First-principles data

Crystal & Space group & expt. & Theory & Volume in a learned potential, at its own relaxed structure [Å³ per atom] & Formation energy in a learned potential, at its own relaxed structures [eV per atom] & Energy above rivals in a learned potential, at its own relaxed structures [meV per atom] \\
\hline
GdO & F$\bar{4}$3m & - & the learned potential PET-OMATPES, at its own relaxed structure and not DFT's & 19.23 & -2.912 & 201 \\
AuOF$_{3}$ & C2 & - & the learned potential PET-OMATPES, at its own relaxed structure and not DFT's & 15.89 & -0.859 & 42 \\
Sc$_{2}$O$_{3}$ & P4$_{2}$/nmc & Sc2O3 (Ia-3): volume 11.89 Å³/atom (296 K, diffraction), formation enthalpy -1908 kJ/mol, or -3.9557 eV/atom & the learned potential PET-MAD, at its own relaxed structure and not DFT's & 12.36 & -3.699 & 178 \\
AuGeN & C2/m & - & the learned potential PET-MAD, at its own relaxed structure and not DFT's & 14.88 & -0.019 & 72 \\
Ag$_{2}$BiSbO$_{5}$ & P$\bar{1}$ & - & the learned potential PET-MAD, at its own relaxed structure and not DFT's & 15.35 & -0.955 & 99 \\
NiTh5N4 & Cmcm & - & the learned potential PET-OMATPES, at its own relaxed structure and not DFT's & 18.07 & -1.445 & 26 \\
Mo$_{3}$C & Cmcm & - & the learned potential PET-MAD, at its own relaxed structure and not DFT's & 12.92 & 0.149 & 243 \\
PtZrO$_{4}$ & P2/c & - & the learned potential PET-MAD, at its own relaxed structure and not DFT's & 11.76 & -2.072 & 109 \\
Zn$_{3}$HfO$_{5}$ & Pmma & - & the learned potential PET-MAD, at its own relaxed structure and not DFT's & 12.05 & -2.232 & 145 \\
Ga$_{2}$ZrO$_{3}$ & P2$_{1}$/m & - & the learned potential PET-MAD, at its own relaxed structure and not DFT's & 14.91 & -2.192 & 267 \\
Hf8Nb9Si17 & P21/c & - & the learned potential PET-MAD, at its own relaxed structure and not DFT's & 16.32 & -0.711 & 92 \\
Mn$_{3}$Al$_{5}$ & I4/mmm & - & the learned potential PET-OMATPES, at its own relaxed structure and not DFT's & 14.00 & -0.316 & -7 \\
Ba$_{2}$CuBO$_{5}$ & P2$_{1}$ & - & the learned potential PET-MAD, at its own relaxed structure and not DFT's & 15.41 & -2.386 & 49 \\
YB & Cmcm & - & the learned potential PET-MAD, at its own relaxed structure and not DFT's & 18.27 & -0.463 & 45 \\
BaTi$_{5}$GaN$_{2}$ & Cmcm & - & the learned potential PET-MAD, at its own relaxed structure and not DFT's & 18.59 & -1.055 & 85 \\
P$_{3}$N$_{5}$ & P2$_{1}$ & P3N5 (Imm2): volume 9.25 Å³/atom (diffraction); P3N5 (phase not stated): formation enthalpy -70.4 kcal/mol, or -0.382 eV/atom (from red P) & the learned potential PET-MAD, at its own relaxed structure and not DFT's & 10.96 & -0.284 & 122 \\
U$_{2}$WIr$_{3}$ & P6$_{3}$/mmc & - & the learned potential PET-OMATPES, at its own relaxed structure and not DFT's & 18.13 & -0.535 & 58 \\
Sm4Ni3C & C2/m & - & the learned potential PET-OMat, at its own relaxed structure and not DFT's & 20.53 & -0.227 & 107 \\
LaMgNiN2 & P4/nmm & - & the learned potential PET-OMATPES, at its own relaxed structure and not DFT's & 15.99 & -0.875 & 59 \\
Ca$_{2}$RuIn & C2/m & - & the learned potential PET-MAD, at its own relaxed structure and not DFT's & 27.52 & -0.126 & 232 \\
LaO2 & P-1 & - & the learned potential PET-MAD, at its own relaxed structure and not DFT's & 17.75 & -3.062 & 102 \\
Sr$_{3}$O$_{2}$ & Ia$\bar{3}$ & - & the learned potential PET-MAD, at its own relaxed structure and not DFT's & 22.67 & -2.015 & 383 \\
AgAl & P4/nmm & AgAl (R-3m): volume 17.18 Å³/atom (diffraction) & the learned potential PET-MAD, at its own relaxed structure and not DFT's & 16.58 & -0.014 & 32 \\
YCu$_{2}$Si & P6$_{3}$/mmc & - & the learned potential PET-MAD, at its own relaxed structure and not DFT's & 15.72 & -0.387 & 174 \\
V$_{2}$P$_{3}$ & Cmcm & - & the learned potential PET-OMATPES, at its own relaxed structure and not DFT's & 13.89 & -0.655 & 76 \\
ZrTiGe$_{2}$N$_{5}$ & Pmc2$_{1}$ & - & the learned potential PET-MAD, at its own relaxed structure and not DFT's & 11.05 & -0.698 & 297 \\
Au$_{2}$Mo$_{3}$O$_{12}$ & I$\bar{4}$ & - & the learned potential PET-MAD, at its own relaxed structure and not DFT's & 16.75 & -1.305 & 187 \\
Sr$_{3}$As$_{2}$ & Pnma & Sr3As2 (phase not stated): formation enthalpy -147.3 kcal/mol (298 K) & the learned potential PET-MAD, at its own relaxed structure and not DFT's & 32.50 & -1.336 & 26 \\
La$_{3}$TiO$_{6}$ & P$\bar{1}$ & - & the learned potential PET-MAD, at its own relaxed structure and not DFT's & 14.21 & -3.562 & 42 \\
Y$_{2}$O$_{3}$ & P4$_{2}$/nmc & Y2O3 (C-type, Ia-3): formation enthalpy -1905 kJ/mol; Y2O3 (Ia-3): volume 14.90 Å³/atom (295 K, diffraction) & the learned potential PET-MAD, at its own relaxed structure and not DFT's & 15.40 & -3.743 & 151 \\
Sr$_{2}$Zn$_{2}$SiN$_{4}$ & P2$_{1}$2$_{1}$2$_{1}$ & - & the learned potential PET-MAD, at its own relaxed structure and not DFT's & 17.35 & -0.689 & 178 \\
TaCoB$_{2}$ & Pnma & - & the learned potential PET-OMATPES, at its own relaxed structure and not DFT's & 9.40 & -0.622 & 17 \\